HfNi2Zn in P4/mmm
functional: HSE06
calculated band gap: 0.00 eV

Cr2NbVO8 in P2/m, on the lattice of Ti2NbVO8
functional: HSE06
calculated band gap: 0.00 eV

wurtzite MgTe in P63mc, -4.5% uniaxial strain along [11-20], other dimensions held
functional: r2SCAN0
calculated band gap: 4.45 eV
experimental value: unstrained MgTe (β, wurtzite, P63mc): band gap = 3.49 eV (direct)

Sr2SiGeH12 in R-3m, no. 166, +2.4% (0001) biaxial strain
functional: HSE06
calculated band gap: 1.92 eV

C2N2S3 in Pnma, no. 62, 2 GPa
functional: evGW0@r2SCAN
calculated band gap: 4.96 eV

YNi4B in P6/mmm, +1% biaxial strain in the (0001) plane
functional: SCAN
calculated band gap: 0.00 eV
experimental value: unstrained YNi4B (P6/mmm): band gap = 0 eV (a metal, no gap)

Nb4Ta3Mo2 in P-3m1, no. 164, 2 GPa
functional: r²SCAN
calculated band gap: 0.00 eV

GeCl3 in R-3, no. 148, 3 GPa
functional: GW (G0W0 from HSE06)
calculated band gap: 6.76 eV

ZrOTe in P63mc
functional: LDA
calculated band gap: 0.00 eV

Fe5Ru4Si3 in Imm2, no. 44
functional: HSE06
calculated band gap: 0.00 eV

UV2O6 in C2/m, no. 12
functional: OFR2
remark: doubtful
calculated band gap: 0.00 eV

TiCoSi in Pnma, no. 62, +2% [100] uniaxial strain, lateral dimensions fixed
functional: r²SCAN
calculated band gap: 0.00 eV

Nb3Ru4In in R-3m, no. 166, -1.5% (0001) biaxial strain
functional: r2SCAN+D3(BJ)-ATM
calculated band gap: 0.00 eV

C4OS5 in Pc
functional: LDA
calculated band gap: 1.55 eV

ZnIn2GeO6 in P-3m1, no. 164
functional: HSE06+D3(BJ)
calculated band gap: 0.52 eV

BaRu2Ge2 in Fddd, at 3 GPa
functional: BEEF-vdW
calculated band gap: 0.00 eV

In3VO4 in Imm2
functional: r2SCANh
calculated band gap: 1.51 eV

BaAg2SiS3Se in Cmm2, no. 35
functional: GGA-PBEsol
calculated band gap: 0.62 eV

Au6In5Bi in R32, no. 155, +4.5% axial strain in the [1-100] direction
functional: HSE06
calculated band gap: 0.00 eV

C2I4O2Pt2 in C2/c, no. 15, 4 GPa
functional: GW (G0W0 from r2SCAN)
calculated band gap: 2.58 eV

AuTaBr6 in R-3, no. 148, 2 GPa
functional: mTASK
calculated band gap: 1.21 eV

C4Se6 in P21/c
functional: HSE06+D3(BJ)
calculated band gap: 1.79 eV

CsGaBr6 in P1
functional: evGW0@r2SCAN
calculated band gap: 5.36 eV

HfZr3Mo2Si4 in Cm, no. 8
functional: r²SCAN
calculated band gap: 0.00 eV

uranic oxide (UO3) in P6/mmm, no. 191
functional: HSE06
calculated band gap: 1.76 eV
experimental value: UO3 (phase not stated): band gap = 2.3 eV

Y3Co7Ni2 in R-3m, no. 166
functional: rev-vdW-DF2
calculated band gap: 0.00 eV

Mg3CdSnO6 in R3m, no. 160
functional: MS-B86bl
calculated band gap: 0.00 eV

Pb3Zn2S2Te3 in Imm2, no. 44
functional: PBE0
calculated band gap: 1.05 eV

CrAlF6 in Fm-3m, no. 225
functional: Hartree-Fock
calculated band gap: 19.76 eV

AlB3N3As in Pm, no. 6
functional: HSE06
calculated band gap: 0.00 eV

Rh3Ni3Ru2Al8 in P4/mmm, +1% biaxial strain in the (001) plane, other dimensions held
functional: HSE06
calculated band gap: 0.00 eV

CI2Se4 in Pna21, at 6 GPa
functional: r2SCAN+D3(BJ)
calculated band gap: 1.26 eV